1. Rb2SiF6 [Fm-3m], O(F), 1-in-24 replacement: r²SCAN a-axis length 8.399 angstrom, mean separation between the doped site and its nearest neighbour (NN) 1.734 angstrom, atomic volume change ΔΩ/Ω0 0.522 %
2. SnGeTe4, two-dimensional (2D) nanosheet: GGA-PBEsol (remark: doubtful) E_vac − EF 5.00 eV
3. Ni2CuSn [Ama2], (100) slab, 4.2 Å thick: GGA-PBE (remark: doubtful: it includes the strain energy of another functional's geometry) specific surface energy 0.96 J/m²
4. SiGe [Pmma], neutral Cu interstitial, 32-atom cell, Si-rich: PW91 (remark: doubtful: it includes the strain energy of another functional's geometry) formation energy E_f 1.84 eV
5. Ta6In5 [P63/mmc]: SevenNet-0 (machine-learned potential) bulk modulus K 123 GPa
6. Al3GaO6 [Cm], Ge(Ga), 1-in-4 replacement: GGA-PBE calculated max. energy gap near EF 2.490 eV, calculated E_LUMO − E_HOMO 0.000 eV; vs experimental value: Al3GaO6 (alloy, R-3c): band gap = 7.88 eV (film, XPS energy-loss onset)
7. TaNb2N3 [P-6m2]: r²SCAN heat of formation -1.34 eV atom⁻¹
8. GdCl3 [P63/m], (0001) slab, 6.1 Å thick: GGA-PBEsol EA 5.32 eV
9. rocksalt ZrN [Fm-3m], (001) slab, 15.9 Å thick: GGA-PBEsol average nearest-neighbor distance ⟨dNN⟩ 2.234 angstrom, extent of the slab's atomic coordinates along the surface normal 13.75 angstrom, minimum interatomic distance 2.143 angstrom
10. beta-NaFeO2-type LiInSe2, (010) slab, 8.6 Å thick: GGA-PBE calculated lowest direct bandgap 1.852 eV; vs experimental value: bulk LiInSe2 (Pna21): band gap = 2.83 eV (298 K)
11. TiTaNi4 [F-43m], Zr(Ti), 1-in-4 replacement: GGA-PBE substitutional energy -0.08 eV
12. MgBi [P-6m2], (11-20) surface, 7.3 Å film: LDA (remark: doubtful: it includes the strain energy of another functional's geometry) specific surface energy 0.48 J/m²
13. Si2CGe [Pmn21], (100) slab, 8.6 Å thick: WC (remark: doubtful: it includes the strain energy of another functional's geometry) specific surface energy 1.25 J/m²
14. B2 CoGa [Pm-3m]: GGA-PBE volume per atom 12.0 Å³/atom; vs experimental value: volume = 11.98 Å³/atom (diffraction)
15. low quartz (SiO2), (0001) slab, 10.9 Å thick: GGA-PBEsol specific surface energy 2.40 J/m²; vs experimental value: SiO2 (quartz, P3121): mean surface energy = 0.78 J/m² (powder)
16. L10 NiPd, (110) slab, 7.5 Å thick: GGA-PBEsol average nearest-neighbor distance ⟨dNN⟩ 2.526 angstrom, extent of the slab's atomic coordinates along the surface normal 5.729 angstrom, minimum interatomic distance 2.485 angstrom
17. L10 NiFe [P4/mmm]: GGA-PBEsol a-axis length 2.467 angstrom, cell length c 3.535 angstrom; vs experimental value: a = 2.533, c = 3.582 Å (tetrataenite, tetraauricupride type, primitive tetragonal cell, Z=1)
18. 3R-MoSe2, two-dimensional (2D) nanosheet, 3 ML: HSE06@PBE calculated lowest direct bandgap 2.026 eV; vs experimental value: bulk MoSe2 (2H, P63/mmc): smallest direct gap = 1.6 eV
19. Ti2CN [I41/amd], As substituting for N, 1 in 8: r²SCAN substitutional energy 5.36 eV
20. MnFeIn4O8 [F-43m]: LDA (remark: not the ground state) magnetic moment per atom 0.65 μB/atom
21. Zn5S3Se2 [R3m], (11-20) slab, 3.9 Å thick: GGA-PBEsol ionisation energy 6.01 eV
22. VMoN2 [P-3m1], (10-10) slab, 9.6 Å thick: LDA E_vac − EF 4.72 eV
23. TaWS2Se2 [P3m1]: r²SCAN+D3(BJ) a-axis length 3.310 angstrom, cell length c 12.64 angstrom
24. HfPtSSe3 [Pm], V(Hf)^{×}, 24-atom supercell, elemental reference states: SevenNet-0 (machine-learned potential) (remark: doubtful: it includes the strain energy of another functional's geometry) formation energy E_f 5.30 eV
25. HfZrS4 [C2/m], Nb(Hf), 1-in-6 replacement: PBE+D3(BJ) substitutional energy 2.22 eV
26. SrCu2S2 [I4/mmm], (101) surface, 10.7 Å film: r²SCAN0 calculated VBM–CBM gap 2.64 eV
27. NiCuAl2 [P4/mmm], (110) slab, 6.2 Å thick: GGA-PBE average nearest-neighbor distance ⟨dNN⟩ 2.498 angstrom, extent of the slab's atomic coordinates along the surface normal 4.273 angstrom, minimum interatomic distance 2.415 angstrom
28. PtNi2 [P-3m1], Pt(Ni)^{×}, supercell size: 27 atoms, chemical potential limit: Pt-rich: GGA-PBE formation energy E_f -0.22 eV
29. Ag [Fm-3m], (001) surface, 6.1 Å film: GGA-PBE density of states N(E) averaged over approximately EF ± 0.2 eV 0.342 states/eV per atom
30. GeSi3 [R3m], (11-20) slab, 5.8 Å thick hydrogen-passivated film: LDA EA 3.51 eV
31. dhcp La [P63/mmc], (0001) slab, 6.1 Å thick: AM05 E_vac − EF 2.30 eV; vs experimental value: La (P63/mmc): work function = 3.3 eV (value at 0 K)
32. B20 NiSi, (001) slab, 4.5 Å thick: CHGNet 0.3.0 (machine-learned potential) specific surface energy 0.71 J/m²